DFT results

WAlN₂ [P3m1, #156], biaxially strained by +3% in the (0001) plane, cell otherwise fixed / DFT (r2SCAN) / density of states within about 0.2 eV of the Fermi level 0.719 states/eV per atom / mean Fermi velocity 2.240 10⁵ m/s
HfTaC₂ [R-3m, #166] / DFT (PBE) / lattice constant a 3.216 Å / lattice constant c 15.82 Å / density 13.48 g/cm³ / mean distance to the nearest neighbour 2.264 Å / shortest distance from Hf to its first shell of neighbours 2.305 Å / longest distance from Hf to its first shell of neighbours 2.305 Å [experiment: Ta0.5Hf0.5C (alloy, rock salt, Fm-3m): density = 13.6 g/cm³ (X-ray diffraction)]
elpasolite Cs₂NaBiF₆ / DFT (LDA) / shear modulus (Hill average) 22.99 GPa / Young's modulus (Hill average) 59.42 GPa / elastic constant C11 94.03 GPa / elastic constant C12 24.53 GPa / elastic constant C44 17.33 GPa
AgPd6AuSn4 [P-3m1] / DFT (r2SCAN) / formation energy -0.41 eV per atom
PtNi₃Ge₄ [R3, #146], fixed PtNi₃Si₄ cell / DFT (PBEsol) / mean distance to the nearest neighbour 2.396 Å / mean distance from the Ge site to its 13 nearest neighbours 2.639 Å
SnSi3O8 [P-4m2] / DFT (PBEsol) / volume 19.5 Å³ per atom
α-Si₃N₄, applied [0001]–[1-100] shear of +3.6% / DFT (PBEsol) / mean distance to the nearest neighbour 1.737 Å / shortest distance from N to its first shell of neighbours 1.723 Å / longest distance from N to its first shell of neighbours 1.766 Å
2H-SnS₂, biaxial ε∥ = +2%, (0001) plane / PBE+D3(BJ) / theoretical smallest direct gap 1.209 eV [experiment: unstrained SnS2 (CdI2 type, P-3m1): smallest direct gap = 2.88 eV (single crystal, forbidden direct transitions, optical absorption)]
Tl2SeBr6 [Fm-3m] / DFT (r2SCAN) / volume 31.6 Å³ per atom
Sc₂InAl₂N₅ [R-3m, #166], R-3m-ordered, unlike-pair fraction 0% / DFT (PBEsol) / lattice constant a 3.089 Å / lattice constant c 37.54 Å / density 5.277 g/cm³ / mean distance to the nearest neighbour 2.157 Å
SrAl₂GeO₆ [P4/mmm, #123], under 2 GPa / HSEsol / theoretical band gap 0.00 eV
SnGe₃O₈ [C2/m, #12], ε_[001] = -0.5%, uniaxial / RPBE / theoretical smallest direct gap 1.505 eV
CdMnSSe [R3m, #160] / DFT (PBEsol) / lattice constant a 3.776 Å / lattice constant c 18.72 Å / density 5.997 g/cm³ / mean distance to the nearest neighbour 2.627 Å
InAlNSb [P3m1, #156], ε_[0001] = +2%, uniaxial / DFT (LDA) (remark: without LO-TO splitting) / highest zone-center phonon frequency 651 cm⁻¹
LiCo₄PBi₂ [P4/mmm, #123] / RPBE / density of states within about 0.2 eV of the Fermi level 1.079 states/eV per atom
La₂TiCoO₆ [Fm-3m, #225], under 8 GPa / DFT (r2SCAN) (remark: doubtful: the run may have ended in a false, metastable or unconverged electronic or spin state) / lattice constant a 7.723 Å / density 6.930 g/cm³ / mean distance to the nearest neighbour 2.076 Å / shortest distance from Co to its first shell of neighbours 1.955 Å / longest distance from Co to its first shell of neighbours 1.955 Å / change in volume -3.788 %
Pb4SSeTe2 [P2/m], +1.8% shear strain between [100] and [010] / HSE03 / theoretical smallest direct gap 0.853 eV
MoVTe₄ [P-6m2, #187] / DFT (LDA) / density of states within about 0.2 eV of the Fermi level 0.423 states/eV per atom / spin polarisation near the Fermi level -14.70 % / largest spin moment on one atom 0.681 μB
Co₅PtNi₄ [P3m1, #156] / r2SCAN+rVV10 / density of states within about 0.2 eV of the Fermi level 0.894 states/eV per atom / spin polarisation near the Fermi level -69.22 % / largest spin moment on one atom 1.987 μB
K2SeBr6 [Fm-3m] / PET-OMat-S (machine-learned potential) / volume 34.1 Å³ per atom [experiment: volume = 30.91 Å³/atom (diffraction)]
open-framework Si (Si24), ε_[010] = -2.4%, uniaxial / DFT (PBEsol) / theoretical smallest direct gap 0.398 eV [experiment: unstrained Si (Cmcm): smallest direct gap = 1.39 eV (powder, optical absorption edge)]
Hf₂PbC MAX phase / MACE-MPA-0 (machine-learned potential) / volume 17.9 Å³ per atom
cubic BaPbO3 [Pm-3m] / optB88-vdW (remark: doubtful) / density of states within about 0.2 eV of the Fermi level 0.156 states/eV per atom
anatase TiO₂, biaxial ε∥ = +1.5%, (001) plane / DFT (PBEsol) (remark: doubtful) / static dielectric constant 69.7 [experiment: unstrained TiO2 (anatase, I41/amd): static permittivity = 31 (average over directions)]
HgZnS₂ [P3m1, #156], biaxially strained by -3.6% in the (0001) plane, cell otherwise fixed / PBE+U / theoretical band gap 0.41 eV
ZrTiSiGe [Pmmm, #47] / BLYP (remark: doubtful: it includes the strain energy of another functional's geometry) / formation energy -0.28 eV per atom
Y₂TaAsO₈ [Cm, #8], biaxial ε∥ = -1%, (100) plane / PET-OMAD-S (machine-learned potential) / energy relative to the unstrained cell 2.218 meV/atom / mean in-plane stress, positive in tension -2.984 GPa
Nb₂MnRu₅C₂ [P4/mbm, #127] / DFT (PBE) / largest spin moment on one atom 3.390 μB
SnO, isolated sheet / DFT (PBE) / theoretical band gap 3.00 eV
Ru₂Pd₅Ge₂Si₂ [P3m1, #156] / MACE-MPA-0 (machine-learned potential) / lowest optical phonon at the zone centre (negative if imaginary) 21.40 cm⁻¹
GaB₅N₃P₃ [Amm2, #38] / DFT (LDA) / formation energy -0.19 eV per atom
Y₂Ti₂O₅S₂ [I4/mmm, #139], under 4 GPa / DFT (PBEsol) / lattice constant a 3.727 Å / lattice constant c 22.45 Å / density 4.447 g/cm³ / mean distance to the nearest neighbour 2.127 Å / shortest distance from O to its first shell of neighbours 1.789 Å / longest distance from O to its first shell of neighbours 1.922 Å [experiment: Y2Ti2O5S2 (I4/mmm) at ambient pressure: a = 3.777, c = 22.78 Å (powder X-ray diffraction)]